Calculated properties

## YTe (P-6m2)
GGA-PBEsol results
DOS within ~0.2 eV of EF: 1.324 states/eV per atom
average vF: 2.716 10⁵ m/s

## MnPdNi (C2/m), at 7.5 gigapascals
GGA-PBEsol results
net magnetization: 1.44 μ_B/atom

## MnF3 (Pm-3m)
r²SCAN results
average volume per atom: 14.0 Å3/atom
experimental value: MnF3 (C2/c): volume 12.55 Å³/atom (diffraction)

## RhSn2 (Fm-3m)
r²SCAN results
average volume per atom: 21.4 Å3/atom
experimental value: RhSn2 (I4/mcm): volume 19.37 Å³/atom (diffraction)

## C2As2O6S2 (C2/c), at 6 gigapascals
r2SCAN+D3(BJ) results
lowest q = 0 optical phonon frequency ν_opt (minus sign if imaginary): 34.46 cm⁻¹

## Hf2CN (Pmm2)
revTPSS results
calculated bandgap: 0.00 eV

## BaSrAg2Sb2 (P-3m1)
TASK results
directionally averaged hole effective mass (harmonic mean): 0.111 m_e

## Sr4Ni5Pd3Sn2Ge6 (Fmm2)
MACE-MPA-0 (machine-learned potential) results
average volume per atom: 19.5 Å3/atom

## W3Sn (Pm-3n)
HSE results
νH: 0.295
polycrystalline longitudinal sound velocity: 5.112 km s⁻¹
polycrystalline transverse sound velocity: 2.758 km s⁻¹
Debye temperature from elastic constants: 359.6 K

## Ta3Zr3VBi2 (P-62m)
HSE results
average volume per atom: 20.6 Å3/atom

## Sc2MnCdC (P4/mmm)
GGA-PBEsol results
DOS within ~0.4 eV of EF: 0.631 states/eV per atom
maximum local spin moment: 1.714 μ_B

## Ga2SeS (R3m), under biaxial strain of +1% in the (0001) plane
PET-OMat-S+D3(BJ) (machine-learned potential) results
strain-induced change in total energy: 1.764 meV/atom
half-trace of the in-plane stress tensor (compression negative): 1.195 GPa